Formula  Space group  System  Method  Remark  Result  measured
Al4TeSe2S  P3m1  -0.75% biaxial strain in the (0001) plane  GW (G0W0 from PBE)  -  computed E_gap 1.44 eV  -
rock salt NaBr  Fm-3m  6 GPa  DFT-PBE  -  computed E_gap 4.69 eV  NaBr (rock-salt, Fm-3m) at ambient pressure: band gap 7.5 eV (approximate)
cubic PbHfO3  Pm-3m  -  revPBE  -  mean atomic volume 14.7 Å³/atom  PbHfO3 (Pbam): volume 14.12 Å³/atom (diffraction)
InAlSb2  P-4m2  +1% uniaxial strain along [100]  PBE+D3(BJ)  -  CBM effective mass 0.04 m_0  -
Ag1 Al2 Cu1 Se4  I-4  +2% (001) biaxial strain  MACE-MPA-0+D3(BJ) (machine-learned potential)  -  strain energy per atom 2.769 meV atom⁻¹; half-trace of the in-plane stress tensor (compression negative) 0.949 GPa  -
C1 Hf2 N3 Ti2  Cm  -0.8% (001) biaxial strain  DFT-r2SCAN  -  maximum first-shell bond length around nitrogen 2.243 Å; ε_⊥ (normal to the (001) plane) 0.473 %  -
BaPbTi2O6  P4/mmm  -  DFT-PBE  doubtful  harmonic mean of the directional hole effective masses 1.504 m_0  -
Eu3CoO4  Pm-3m  -  DFT-PBEsol  -  DOS within ~0.2 eV of E_F 1.347 states/eV per atom; spin polarization near the Fermi level 82.35 %; maximum spin magnetic moment on a single atom 6.540 μB  -
Si1 Sn1 W1  Cm  -  PET-OMAD-S (machine-learned potential)  without LO-TO splitting  highest-frequency Γ mode without LO–TO splitting 383 cm-1  -
L12 HfRh3  -  -  r²SCAN+rVV10  -  DOS within ~0.2 eV of E_F 0.781 states/eV per atom; average electron speed at the Fermi level 4.718 10⁵ m/s; Voigt–Reuss–Hill shear modulus 131.8 GPa; Young's modulus E in the Hill approximation 336.1 GPa; second-order elastic constant C11 371.5 GPa; second-order elastic constant C12 188.1 GPa  -
Hf1 O5 W1  I4mm  6 GPa  DFT-PBE  -  computed smallest valence-to-conduction band gap at the same k-point 1.662 eV  -
Fe1 Ge1 Ti1  Ima2  -  DFT-PBE  -  E_f -0.54 eV atom⁻¹  -
ordered Si0.5Ge0.125Sn0.375  R3m  -  DFT-r2SCAN  -  DOS within ~0.2 eV of E_F 0.144 states/eV per atom  -
Sn1 Te4 Zr1  P2/m  -  PBE+D3(BJ)  -  mean atomic volume 30.5 Å³/atom  -
Ga1 In1 Se1 Te1  P-6m2  -  PBE+D3(BJ)  without LO-TO splitting  highest-frequency Γ mode without LO–TO splitting 288 cm-1  -
Ga2 Li1 Pd1  Fm-3m  10 GPa  MS2  -  DOS within ~0.2 eV of E_F 0.217 states/eV per atom; average electron speed at the Fermi level 10.76 10⁵ m/s  -